Computed values

crystal	space group	experiment	theory	result
ZnAlAsS	R3m	-	HSE06+D3	total magnetic moment per atom 0.0 μB per atom
Ba2OTe	No. 129	band gap = 2.93 eV (single crystal, optical absorption edge), optical gap = 3.0 eV (approximate value)	HSEsol	calculated Eg^dir 2.51 eV; calculated Eg (with SOC) 2.25 eV; ρ 5.60 g/cc; energy above the convex hull of competing phases -50 meV per atom